C10H10Br6N2O2U (P-1): theory against experiment

### Volume
| source | value | notes |
|---|---|---|
| r2SCAN+rVV10 | 15.54 Å³/atom | calculated |
| measured | 16.34 Å³/atom | 293 K, diffraction |